[DFT-r2SCAN] ordered W₀.₂₅Mo₀.₇₅P₁.₅As₀.₅ (Cm), substitutional Sn on the P site (site 2 of 6), site fraction 1/18: unit cell dimension a = 11.43 angstrom, cell parameter along the b axis = 3.206 angstrom, c-axis length = 10.21 angstrom, ⟨dNN⟩ (dopant site, 5-fold coordination) = 2.638 angstrom, volume change per atom = 1.804 %
[DFT-HSE06] NbMo₃(110) slab (Fm3̄m), 11.2 Å thick (remark: doubtful): mean density of states in a window of roughly ±0.2 eV centred on EF = 0.592 states/eV per atom
[MN15-L] Ir₂AuZn₃ (P4/mmm), substitutional In on the Zn site (next to 4 Au, 4 Ir and 6 Zn), site fraction 1/12: mean density of states in a window of roughly ±0.4 eV centred on EF = 0.249 states/eV per atom
[DFT-HSE06] TaGeSb(100) slab (P4/nmm), 7.4 Å thick (remark: doubtful: it includes the strain energy of another functional's geometry): surface energy per unit area = 1.7 J/m2
[BEEF-vdW] Pd6SnBi2 (Cm): mean density of states in a window of roughly ±0.4 eV centred on EF = 0.384 states/eV per atom
[PET-MAD-S 1.6 (machine-learned potential)] Sr₁₀Si₁₀O (C2/m), neutral missing Si atom (6-fold site), pure-element reservoirs, 42-atom supercell: E_form = 1.5 eV
[HSE06+D3(BJ)] HfTaSSe3 (Pm), sheet, 1 layer: mean density of states in a window of roughly ±0.2 eV centred on EF = 0.236 states/eV per atom
[DFT-r2SCAN] ZnO (I4cm): volume per atom = 13 Å³ per atom [lab value: ZnO (P63mc): volume 11.90 Å³/atom (293 K, diffraction)]
[DFT-r2SCAN] Sc3Rh2Pt (P4/mmm), (110) surface, 9.1 Å film (remark: doubtful): mean density of states in a window of roughly ±0.2 eV centred on EF = 0.509 states/eV per atom
[DFT-PBEsol] ordered In₀.₂Ga₀.₈Sb (I4̄): calculated energy separation between the highest filled and lowest empty states = 0.000 eV
[DFT-r2SCAN] Ti₄CoRu₅Ir₂Al₄ (I4mm), distant dopant pair: mean density of states in a window of roughly ±0.4 eV centred on EF = 0.245 states/eV per atom, pair interaction energy (negative = attractive) = 0.208 eV
[DFT-HSE06] stannite Cu2CdSnS4 (I-42m), Bi substituting for Sn, 1 in 4: calculated largest energy gap near the Fermi level = 0.890 eV, calculated energy separation between the highest filled and lowest empty states = 0.000 eV [lab value: undoped Cu2CdSnS4 (I-42m): band gap 1.37 eV]
[r²SCAN+rVV10] CrSCl (Pmmn): volume per atom = 20 Å³ per atom
[optB88-vdW] GaAl₂PAs₂(001) slab (Immm), 5.7 Å thick: vacuum work function = 4.8 eV
[DFT (LDA)] Ca₂NF (Fd3̄m) (remark: doubtful: it includes the strain energy of another functional's geometry): formation energy = -2.4 eV atom⁻¹
[DFT-PBEsol] MnIrPt₂ (P4/mmm), neutral antisite Mn on the Ir sublattice, pure-element reservoirs, 32-atom supercell (remark: doubtful: the run may have ended in a false, metastable or unconverged electronic or spin state): E_form = -0.1 eV